First-principles data

PW91+SOC predicts that Nb<sub>3</sub>RuN<sub>4</sub> [P3m1] (+1.5% biaxial strain in the (0001) plane) has a theoretical E<sub>g</sub> of 0.0 eV.

LDA predicts that ordered CdS<sub>0.75</sub>Se<sub>0.25</sub> [P3m1] (at 8 GPa) has a theoretical E<sub>g</sub> of 0.8 eV.

GGA-PBE predicts that ordered In<sub>0.4</sub>Al<sub>0.6</sub>As [C2] (-1% biaxial strain in the (001) plane) has a theoretical E<sub>g</sub> of 0.9 eV.

LDA predicts that a two-dimensional structure of PbO has a theoretical E<sub>g</sub> of 2.7 eV.

LDA gives LiRhIn<sub>2</sub> [Fm-3m] a theoretical E<sub>g</sub> of 0.0 eV.

GGA-PBE predicts that willemite-II Si<sub>3</sub>N<sub>4</sub> (-1.2% biaxial strain in the (111) plane) has a theoretical E<sub>g</sub> of 4.0 eV. In the lab, unstrained Si3N4 (amorphous) shows a band gap of 5.0 eV (298 K).

GGA-PBE predicts that alpha-MoSi2 [I4/mmm] (-2% biaxial strain in the (110) plane) has a theoretical E<sub>g</sub> of 0.0 eV.

GFN1-xTB (tight binding) predicts that Ge<sub>4</sub>Si<sub>3</sub>C<sub>3</sub> [R3m] (at 1.5 GPa) has a theoretical E<sub>g</sub> of 0.0 eV.

AM05 gives α-Sn [Fd-3m] a theoretical E<sub>g</sub> of 0.0 eV. Measurements on Sn (Fd-3m) find a band gap of 0 eV (at an unstated temperature).

GLLB-SC predicts that ordered Al<sub>0.5</sub>Ga<sub>0.5</sub>As [P3m1] (on the lattice of AlGaP2) has a theoretical E<sub>g</sub> of 2.0 eV.

GGA-PBE gives CuZn<sub>2</sub>InSe<sub>4</sub> [I-42m] (at 1 GPa) a theoretical E<sub>g</sub> of 0.2 eV.

HSE06@PBE predicts that B-Ta<sub>2</sub>O<sub>5</sub> [C2/c] has a theoretical E<sub>g</sub> of 4.9 eV. As measured, Ta2O5 (phase not stated) has a band gap of 4.0 eV (approximate).